Formula; Space group; System; Theory; Remark; Result; lab value
InGaN2; P3m1; -; GGA-PBEsol; -; lowest optical phonon frequency at Γ (imaginary shown as negative) 104.9 cm^-1; -
Au3CuSn4; C2/m; +2% biaxial strain in the (001) plane, other dimensions held; r²SCAN; -; "DOS within ~0.2 eV of E_F 0.331 states/eV per atom; strain energy 9.317 meV per atom; average in-plane stress (tensile positive) 3.419 GPa"; -
Bi3SbTe6; -; nanosheet, +2% biaxial strain in its plane; GGA-PBE; -; EA 4.6 eV; -
CdHg2Zn2Te5; Imm2; +2.25% uniaxial strain along [100], other dimensions held; PET-OMAD-S+D3(BJ) (machine-learned potential); -; "strain energy 3.404 meV per atom; σ_uniaxial (tensile > 0) 1.565 GPa"; -
YNbO4; P21; -0.8% biaxial strain in the (100) plane; GGA-PBEsol; -; "strain energy 1.491 meV per atom; average in-plane stress (tensile positive) -2.253 GPa"; -
MnP-type PdGe; Pnma; -; GGA-PBEsol; -; DOS within ~0.4 eV of E_F 0.288 states/eV per atom; -
SnSiO4; C2; -; GLLB-SC; -; computed band-gap energy 5.9 eV; -
HfZrSi2O8; P2; -; DFT-LDA; doubtful: it includes the strain energy of another functional's geometry; ΔH_f -3.3 eV/atom; -
AlTaO4; Cmc21; -; PBE+U; doubtful; direction-averaged hole mass m_h (harmonic mean) 1.237 m₀; -
LaYO3; R-3c; -; PW91; -; direction-averaged hole mass m_h (harmonic mean) 0.928 m₀; -
TaNb3Co8; P3m1; no spin; GGA-PBEsol; -; "DOS within ~0.4 eV of E_F 1.482 states/eV per atom; relative energy (reference: run with ferromagnetic initial moments) 0.75 meV per Co atom"; -
Ba3ZrTi2O9; Pmm2; at 3 GPa; GGA-PBEsol; -; volume 13 Å^3/atom; -
Sn; Imma; -; CHGNet 0.3.0 (machine-learned potential); doubtful; volume 30 Å^3/atom; Sn (I41/amd): volume 27.06 Å³/atom (298 K, diffraction)
AuMn; Pm-3m; -; r²SCAN; not the ground state; magnetic moment 2.2 μ_B/atom; -
Hf2NbVSi4; Pmmm; -; DFT-LDA; doubtful: it includes the strain energy of another functional's geometry; ΔH_f -0.4 eV/atom; -
BaSr2Ru3O9; Cmmm; -3% biaxial strain in the (100) plane; GGA-PBE; -; "distance from Sr to its farthest first-shell neighbor 2.894 Å; lattice strain Δd/d_0 of the (100) planes 2.614 %"; -